Within HSE06+D3(BJ), NaVOCl4 [C2, monoclinic] (at the lattice parameters of NaTaOCl4) (remark: without LO-TO splitting) is found to have a maximum zone-center phonon frequency (no LO-TO splitting) of 1002 cm-1.
Within r2SCAN, In2Al2PAs3 [Cm] (on the lattice of Ga2Al2PAs3) (remark: without LO-TO splitting) is found to have a maximum zone-center phonon frequency (no LO-TO splitting) of 439 cm-1.
Within LDA, TaZn3 [P4/mmm, tetragonal] (remark: without LO-TO splitting) is found to have a maximum zone-center phonon frequency (no LO-TO splitting) of 240 cm-1.
Cs3TeO4F [P-43m, cubic] was studied in SevenNet-l3i5+D3(BJ) (machine-learned potential) (remark: without LO-TO splitting), where its maximum zone-center phonon frequency (no LO-TO splitting) equals 757 cm-1.
WSe2 [P63mc, hexagonal] was studied in rVV10 (remark: without LO-TO splitting), where its maximum zone-center phonon frequency (no LO-TO splitting) equals 290 cm-1. In the lab, WSe2 (P63/mmc) shows a highest zone-centre phonon of 310 cm⁻¹ (resonant Raman scattering).
WMo3SSe7 [P3m1, trigonal] was studied in GFN1-xTB (tight binding) (remark: doubtful: it relaxed to a cell whose proportions differ from the given one's by over 8%; without LO-TO splitting), where its maximum zone-center phonon frequency (no LO-TO splitting) equals 362 cm-1.
Within LDA, rutile VO2 [P42/mnm, tetragonal] (at a pressure of 4.5 GPa) (remark: without LO-TO splitting) is found to have a maximum zone-center phonon frequency (no LO-TO splitting) of 702 cm-1. Measurements on VO2 (low-temperature phase, P21/c) at ambient pressure find a highest zone-centre phonon of 710 cm⁻¹ (infrared-active, E perpendicular to a_m, infrared spectroscopy).
Within HSE06, CuZnAs [P63mc, hexagonal] (under biaxial strain of +2.4% in the (11-20) plane) (remark: without LO-TO splitting) is found to have a maximum zone-center phonon frequency (no LO-TO splitting) of 220 cm-1.